Simulation summary

compound, symmetry, case, theory, remark, result, experiment
ordered Hf0.4Ti0.6N, R-3m, -1% [0001] uniaxial strain, PBE, -, a-axis lattice constant 3.108 Å; unit-cell parameter c 37.35 Å; ρ_calc 9.096 g/cc; average distance from each atom to its closest neighbor 2.175 Å; minimum first-shell distance around Ti 2.146 Å; largest Ti–ligand distance in the first coordination shell 2.171 Å, -
cubic WMgSr2O6, -, "biaxial ε_∥ = +2.4%, (001) plane", r²SCAN, -, E_strained − E_unstrained 11.57 meV per atom; mean in-plane stress σ_∥ (positive = tensile) 6.179 GPa, -
1T-CrTe2, P-3m1, -, rVV10, -, ρ_calc 6.379 g/cc; average distance from each atom to its closest neighbor 2.723 Å; a-axis lattice constant 3.871 Å; unit-cell parameter c 6.164 Å; average distance from the Cr site to its 6 nearest neighbors 2.723 Å, "a = 3.796, c = 6.026 Å (1.6 K, neutron powder diffraction)"
In18Mn6Dy4Er, I-4, -, PBE, -, a-axis lattice constant 9.967 Å; unit-cell parameter c 14.11 Å, -
Ba3Sn2TiO9, P4/mmm, -, r²SCAN, -, hole eff. mass (directional harmonic avg.) 1.813 m₀, -
Cd3GaN, Pm-3m, -, PBEsol, -, ρ_calc 7.369 g/cc; average distance from each atom to its closest neighbor 2.469 Å; a-axis lattice constant 4.561 Å; average distance from the Cd site to its 2 nearest neighbors 2.280 Å, -
Ca2NI, R-3m, -, PBE, -, lowest ω_opt(Γ) (< 0 if imaginary) 76.43 1/cm, -
rock-salt PbTe, Fm-3m, -, HSE06@PBE, -, computed bandgap 0.97 eV, "band gap 0.19 eV (rock salt, 4 K, earlier experiment)"
Ga2ZnS4, Aem2, -, PBEsol, doubtful: it includes the strain energy of another functional's geometry, E_f -0.73 eV per atom, -
BiGaO2Te, I4mm, same cell size and shape as ScBiO2Te, r²SCAN, -, density of states within about 0.2 eV of the Fermi energy 0.221 states/eV per atom, -
SnW3S5Se3, P3m1, -3% [11-20] uniaxial strain, PBE+D3(BJ), -, volume 19.0 A^3/atom, -
MoTe2, Pa-3, -, rev-vdW-DF2, -, volume 25.3 A^3/atom, MoTe2 (P63/mmc): volume 24.96 Å³/atom (diffraction)
ordered TiGa0.5Al0.5, Cmmm, "biaxial ε_∥ = -0.75%, (100) plane", PBEsol, doubtful, largest Ga–ligand distance in the first coordination shell 2.799 Å, -
ordered Ge0.25Si0.75O2, C2/m, "biaxial ε_∥ = +1%, (001) plane", PBE+D3(BJ), -, computed lowest direct band-gap energy E_dir 3.723 eV, -
ordered Ga0.5Al0.5N, R-3m, "biaxial ε_∥ = +1%, (0001) plane", revPBE+D3, -, computed lowest direct band-gap energy E_dir 2.636 eV, -
Ba2Ag2PBi, P-6m2, -1.5% biaxial strain in the (11-20) plane, PET-MAD-S 1.6 (machine-learned potential), -, volume 29.2 A^3/atom, -
Al2Zr4CN, P-3m1, -4.5% [11-20] uniaxial strain, PBE, -, density of states within about 0.2 eV of the Fermi energy 0.374 states/eV per atom, -
hcp Al, P63/mmc, -, r²SCAN, -, density of states within about 0.2 eV of the Fermi energy 0.385 states/eV per atom; average band velocity magnitude at E_F 15.26 10⁵ m/s, -
NbTa3S7Se, P3m1, -, PBE+D3(BJ), -, volume 18.7 A^3/atom, -
wurtzite InN, P63mc, -, WC, -, lowest ω_opt(Γ) (< 0 if imaginary) 83.28 1/cm, -
VLiNBr, P-6m2, P = 6 GPa, PBE+D3(BJ), -, net magnetic moment μ 0.10 μB/atom, -
TiKS2, R-3m, -, PBE, -, volume 21.2 A^3/atom, -
WC-type NbN, -, -, PBEsol, -, density of states within about 0.2 eV of the Fermi energy 0.119 states/eV per atom; Drude plasma energy ħω_p averaged over directions 1.671 eV; intraband plasma energy for polarisation parallel to the basal plane 1.782 eV; direction-averaged ρλ 56.19 10⁻¹⁶ Ω m²; in-plane ρλ product 50.30 10⁻¹⁶ Ω m²; ρ × λ parallel to the c axis 73.38 10⁻¹⁶ Ω m², "NbN (Fm-3m): plasma energy 8.89 eV (film, Drude-Lorentz fit to a published dielectric function)"
TaAl, P4/mmm, -1% uniaxial strain along [001], PBE, -, volume 16.7 A^3/atom, -